At the r2SCAN level, Rb2S4SnZn (space group No. 82) shows an atomic volume of 28.5 Å3/atom.
According to r2SCAN+rVV10, CaP2Zn2 (space group No. 164) has an atomic volume of 18.8 Å3/atom. As measured, it has a volume of 19.31 Å³/atom (diffraction).
At the r2SCAN level, antiperovskite Ca3NSb shows an atomic volume of 22.7 Å3/atom. Experiment gives Ca3NSb (Pm-3m) a volume of 22.87 Å³/atom (diffraction).
At the r2SCAN level, Si4Ti3Zr2 (space group No. 14) shows an atomic volume of 16.2 Å3/atom.
At the HSE06 level, BaNd2S4 (space group No. 122) shows an atomic volume of 24.6 Å3/atom.
According to r2SCAN, N10Sc5Zr4 (space group No. 12) has an atomic volume of 12.2 Å3/atom.
According to r2SCAN, GaPdZr4 (space group No. 97) has an atomic volume of 20.2 Å3/atom.
At the r2SCAN level, BaPtZn (space group No. 194) shows an atomic volume of 26.1 Å3/atom.
At the HSE06 level, S2TeZn3 (space group No. 9) shows an atomic volume of 22.7 Å3/atom.
At the r2SCAN level, AgF4Pd (space group No. 12) shows an atomic volume of 14.8 Å3/atom.
At the optB86b-vdW level, AsTe2 (space group C2) shows an atomic volume of 30.6 Å3/atom.
According to r2SCAN, Pd5SnTe2 (space group No. 139) has an atomic volume of 20.4 Å3/atom.
According to HSE06+D3, CuIn3Sb2Te2 (space group P-4m2) has an atomic volume of 31.2 Å3/atom.
At the r2SCAN level, HfN4Zr2 (space group No. 62) shows an atomic volume of 11.7 Å3/atom.
According to r2SCAN+rVV10, BaSrZnWO6 (space group F-43m) has an atomic volume of 12.8 Å3/atom.
At the r2SCAN+rVV10 level, AuErRaSe3 (space group No. 63) shows an atomic volume of 26.9 Å3/atom.
According to r2SCAN, YNiCuSi2 (space group I-4m2) has an atomic volume of 15.2 Å3/atom.
According to r2SCAN+D4, GeSb4S7 (space group P-3m1) has an atomic volume of 23.7 Å3/atom.
At the r2SCANh level, Cu16Ge9Hg7S32 (space group No. 8) (non-spin-polarized) shows an atomic volume of 19.9 Å3/atom.
At the r2SCAN+rVV10 level, cubic LiO2Rh shows an atomic volume of 9.4 Å3/atom.
According to r2SCAN, Fe5Mn5Si6 (space group No. 38) has an atomic volume of 12.0 Å3/atom.
According to HSE06, CuGa5Te8 (space group P-42m) has an atomic volume of 30.4 Å3/atom.
At the r2SCAN+rVV10 level, Br5CoCs3 (space group No. 140) shows an atomic volume of 37.5 Å3/atom. Experiment gives it a volume of 37.39 Å³/atom (diffraction).
According to r2SCANh, As6Ga17O42P (space group No. 1) has an atomic volume of 11.5 Å3/atom.